Computed values

According to HSE06@PBE, trigonal CsInI2(10-10) (P-3m1) (d_slab = 9.0 Å) has a calculated minimum direct energy gap of 3.322 eV. When GaAs (F-43m) is measured, the band gap is 1.43 eV (zincblende). According to HSE06@PBE, gallium monoarsenide has a calculated minimum direct energy gap of 1.126 eV. According to GGA-PBEsol, Y<sub>3</sub>AlO<sub>6</sub> (No. 8) has a calculated minimum direct energy gap of 3.925 eV. At the vdW-DF2 level, the (11-20) ordered In<sub>0.5</sub>Ga<sub>0.5</sub>Sb<sub>0.5</sub>As<sub>0.5</sub> surface (No. 160) (6.5 Å slab) shows a calculated minimum direct energy gap of 0.444 eV. According to HSE06@PBE, the (010) In<sub>2</sub>AlPAs<sub>2</sub> surface (No. 8) (4.1 Å slab) has a calculated minimum direct energy gap of 2.479 eV. When bulk K2PdC2 (P-3m1) is measured, the smallest direct gap is 2.55 eV (powder, diffuse reflectance). At the LDA level, the (11-20) K<sub>2</sub>PdC<sub>2</sub> surface (No. 164) (5.2 Å slab) (remark: doubtful) shows a calculated minimum direct energy gap of 1.673 eV. As measured, bulk CuInSe2 (chalcopyrite, I-42d) has a band gap of 1.04 eV (300 K). At the revPBE+D3 level, the (110) chalcopyrite copper indium selenide surface (10.2 Å slab) shows a calculated minimum direct energy gap of 0.620 eV. At the r2SCAN+D4 level, a sheet of BiSbTe3 (R3m) (3 layers) shows a calculated minimum direct energy gap of 0.474 eV. At the HSEsol level, the (100) ordered Sn<sub>0.5</sub>Si<sub>0.5</sub>O<sub>2</sub> surface (No. 82) (7.9 Å slab) shows a calculated minimum direct energy gap of 4.847 eV. At the PBEsol+D3(BJ) level, the (11-20) Cd<sub>2</sub>AsCl surface (No. 156) (4.4 Å slab) shows a calculated minimum direct energy gap of 2.081 eV. According to HSE, a nanosheet of ordered BiSbSe<sub>0.5</sub>Te<sub>2.5</sub> (No. 8) (2 ML) has a calculated minimum direct energy gap of 0.688 eV. In experiments on Cd0.5Zn0.5S0.5Se0.5 (wurtzite, P63mc), the band gap is 2.45 eV (film, 300 K, optical transmission). At the HSE06@PBE level, ordered Cd<sub>0.5</sub>Zn<sub>0.5</sub>S<sub>0.5</sub>Se<sub>0.5</sub> (No. 156) shows a calculated minimum direct energy gap of 1.997 eV. When LiCl (NaCl structure, Fm-3m) is measured, the band gap is 9.4 eV. At the HSE06+D3(BJ) level, wurtzite lithium chloride shows a calculated minimum direct energy gap of 7.267 eV. At the HSE level, the (010) LaYSc<sub>2</sub>O<sub>6</sub> surface (No. 8) (3.5 Å slab) shows a calculated minimum direct energy gap of 4.266 eV. At the LDA level, the (11-20) surface of GaAlAsBi (R3m) (10.8 Å film) shows a calculated minimum direct energy gap of 0.200 eV. According to BLYP, a (001) slab of tetrarooseveltite (bismuth orthoarsenate) (11.6 Å slab) has a calculated minimum direct energy gap of 2.805 eV. According to GGA-PBEsol, a nanosheet of PbTiBr<sub>6</sub> (No. 146) (4 ML) has a calculated minimum direct energy gap of 1.204 eV. In the lab, ZrO2 (monoclinic, P21/c) shows a smallest direct gap of 5.3 eV (electron energy loss spectroscopy). At the HSE06@PBE level, ferroelectric orthorhombic zirconium oxide shows a calculated minimum direct energy gap of 6.070 eV. At the HSEsol level, the (11-20) ordered Si<sub>0.5</sub>Ge<sub>0.5</sub> surface (No. 164) (H-terminated 7.9 Å slab) shows a calculated minimum direct energy gap of 2.370 eV. In experiments on bulk ZnSnSb2 (chalcopyrite, I-42d), the band gap is 0.4 eV (298 K). According to r²SCAN, the (110) chalcopyrite-type zinc tin antimonide surface (4.4 Å slab) has a calculated minimum direct energy gap of 1.000 eV. At the GGA-PBE level, the (100) surface of BaSrHf2O6 (I-42m) (11.7 Å film) (remark: doubtful) shows a calculated minimum direct energy gap of 3.670 eV. Experimentally, bulk GeO2 (hexagonal, quartz type, P3121) has a band gap of 6.6 eV. At the HSE06@PBE level, the (0001) surface of α-quartz GeO2 (P3121) (7.6 Å film) shows a calculated minimum direct energy gap of 4.607 eV. Experiment gives bulk ScN (rock-salt, Fm-3m) a smallest direct gap of 2.1 eV. According to r2SCAN+D3(BJ), the (001) rock salt scandium(III) nitride surface (No. 225) (4.5 Å slab) has a calculated minimum direct energy gap of 0.858 eV. According to HSEsol, the (11-20) GeSi<sub>2</sub> surface (No. 156) (H-terminated 3.9 Å slab) has a calculated minimum direct energy gap of 2.831 eV. At the HSE06@PBE level, the (110) surface of ZrSiO4 (F-43m) (11.7 Å film) shows a calculated minimum direct energy gap of 2.901 eV. In experiments on bulk InSe (P63/mmc), the band gap is 1.28 eV. According to HSE06@PBE, a nanosheet of beta-indium(II) selenide (No. 194) (2 ML) has a calculated minimum direct energy gap of 1.689 eV. When bulk LaScO3 (Pnma) is measured, the band gap is 6.0 eV (onset of optical conductivity). According to GGA-PBE, the (001) orthorhombic lanthanum scandium oxide surface (No. 62) (8.6 Å slab) has a calculated minimum direct energy gap of 3.527 eV. At the r²SCAN level, SbBr3 (C2/m) shows a calculated minimum direct energy gap of 2.447 eV. When Li2CO3 (C2/c) is measured, the optical gap is 7.5 eV (roughly, between 7.1 and 7.6 eV by the onset's assumed shape, at 295 K, by reflection electron energy loss spectroscopy). At the optB88-vdW level, monoclinic dilithium carbonate shows a calculated minimum direct energy gap of 5.261 eV. According to r²SCAN, the (100) surface of Sc5AlN6 (C2/m) (13.2 Å film) has a calculated minimum direct energy gap of 0.498 eV. Measurements on ZnSnO3 (R-3) find a band gap of 3.7 eV (powder, optical absorption). At the MS2 level, zinc tin trioxide (No. 12) shows a calculated minimum direct energy gap of 1.710 eV. According to AM05, the (11-20) ordered Ga<sub>0.5</sub>Al<sub>0.5</sub>As<sub>0.5</sub>Sb<sub>0.5</sub> surface (No. 160) (6.4 Å slab) has a calculated minimum direct energy gap of 0.357 eV.